Experiment gives Si2V (P6422) a = 4.573, c = 6.374 Å (diffraction) and a density of 4.7 g/cm³ (hexagonal). DFT (PBEsol) predicts that C40 Si$_{2}$V has a lattice constant a of 4.537 Å, a lattice constant c of 6.334 Å, a density of 4.726 g/cm³, a mean distance to the nearest neighbour of 2.477 Å and a shortest distance between two atoms of 2.470 Å. DFT (PBE) predicts that the Y$_\text{Hf}$ defect in C15 HfW$_{2}$ [No. 227] (substitution level 1/8) (remark: doubtful: it includes the strain energy of another functional's geometry) has a substitution energy of 1.25 eV.